Computed values

Within DFT (PBEsol), ilmenite-type ZnTiO3 (space group R-3) is found to have a static dielectric constant κ of 26.0. Experimentally, it has a static permittivity of 19 (ilmenite, ceramic, microwave, 10 GHz).

Cu2HgSnSTe3 (space group No. 8) (pressure: 1.5 GPa) was studied in HSEsol (remark: doubtful), where its calculated minimum vertical band gap equals 0.511 eV.

Within r²SCAN+rVV10, NiAu2F8 (space group C2/m) is found to have a volume per atom of 13.2 Å³/atom. As measured, NiAu2F8 (P21/c) has a volume of 13.89 Å³/atom (diffraction).

MgCd3Zn2Se6 (space group No. 156) (biaxially strained by +0.8% in the (11-20) plane) was studied in hybrid DFT (HSE06), where its cell parameter a equals 4.229 Å, its length of lattice vector c equals 20.94 Å, its density equals 4.986 g/cc, its mean nearest-neighbour (NN) spacing equals 2.567 Å, its minimum first-shell coordination distance d_min of Se equals 2.480 Å and its distance from Se to its farthest first-shell neighbor equals 2.669 Å.

Mo2Cr3Fe (space group No. 166) (+3% uniaxial deformation along [11-20]) was studied in DFT-LDA, where its volume per atom equals 12.3 Å³/atom.

LuFClI (space group No. 160) (keeping the LaFClI lattice) was studied in HISS, where its calculated bandgap energy equals 4.73 eV.

Within DFT (r2SCAN), tetragonal SrHfO3 (space group I4/mcm) (-0.75% biaxial strain in the (110) plane) is found to have a cell parameter a of 5.733 Å, a length of lattice vector c of 8.232 Å, a density of 7.712 g/cc, a mean nearest-neighbour (NN) spacing of 2.172 Å, a minimum first-shell coordination distance d_min of O of 2.058 Å and a distance from O to its farthest first-shell neighbor of 2.084 Å. Measurements on unstrained SrHfO3 (orthorhombic perovskite, Pnma) find a density of 7.6 g/cm³.

CaCoMnGe2 (space group No. 119) was studied in DFT (r2SCAN), where its DOS within ~0.2 eV of E_F equals 0.688 states/eV per atom, its degree of spin polarisation around E_F equals -23.04 % and its largest local spin magnetic moment μ_spin equals 3.544 Bohr magnetons.

SrRu2As2 (space group No. 139) was studied in PBEsol+DMFT, where its highest long-lived on-site d-electron moment in the paramagnetic (PM) phase equals 0.060 Bohr magnetons, its maximum short-time (τ = 0) d-shell moment equals 1.449 Bohr magnetons and its QP mass enhancement equals 1.105.

Zr3Sc3Ru2Pd4 (space group No. 139) (biaxially strained by -1.6% in the (110) plane) was studied in SevenNet-l3i5 (machine-learned potential), where its lowest ω_opt(Γ) (< 0 if imaginary) equals -27.31 cm^-1.

Be2HgZnSe4 (space group No. 156) was studied in DFT (r2SCAN), where its volume per atom equals 21.4 Å³/atom.

Within hybrid DFT (HSE06), BaPdGe3 (space group No. 107) (pressure: 0.5 GPa) is found to have a calculated bandgap energy of 0.00 eV.

Within DFT (PBEsol), CaGe (space group No. 63) (remark: without LO-TO splitting) is found to have an ω_max(Γ) of 224 cm^-1.

Nb3C2 (space group R3m) was studied in DFT (r2SCAN), where its volume per atom equals 13.1 Å³/atom.

ZnZrRuRh (space group No. 216) was studied in DFT (r2SCAN), where its intrinsic resistivity at 300 K equals 16.5 μΩ-cm.

HfSeH2 (space group R-3m) was studied in rev-vdW-DF2, where its volume per atom equals 12.7 Å³/atom.

Within PET-OMat-S (machine-learned potential), NbCo4Ga (space group No. 216) is found to have a polycrystalline longitudinal sound velocity of 5.559 km/s, a transverse sound velocity v_t of the polycrystalline aggregate of 2.599 km/s and a Debye characteristic temperature from elastic data of 378.2 K.

Sr4YSc7O16 (space group No. 6) was studied in DFT (r2SCAN), where its volume per atom equals 12.7 Å³/atom.

Within DFT (PBEsol), Sc3Co2Pd (space group No. 123) is found to have a DOS within ~0.4 eV of E_F of 0.608 states/eV per atom, a degree of spin polarisation around E_F of 6.25 % and a largest local spin magnetic moment μ_spin of 0.354 Bohr magnetons.

GaAlN2 (space group No. 123) (pressure: 6 GPa) was studied in WC, where its calculated minimum vertical band gap equals 2.216 eV.

Within DFT-LDA, V2Ru2Pt3Au (space group No. 69) (remark: doubtful: it includes the strain energy of another functional's geometry) is found to have a ΔE_f of -0.22 eV atom⁻¹.

Within hybrid DFT (HSE06), Co3Si (space group No. 194) (+2.4% uniaxial deformation along [0001]) is found to have a calculated bandgap energy of 0.00 eV. Experimentally, unstrained Co3Si (phase not stated) has a band gap of 0 eV (metallic, no gap).

Within mBEEF, Si7C (space group No. 25) (uniaxial ε_[010] = +2.4%, ε_⊥ = 0) is found to have a total energy per atom referenced to zero strain of 7.267 meV per atom and a σ (uniaxial, tension positive) of 5.621 GPa.

MoPt3 (space group No. 139) was studied in DFT (r2SCAN) (remark: without LO-TO splitting), where its ω_max(Γ) equals 180 cm^-1.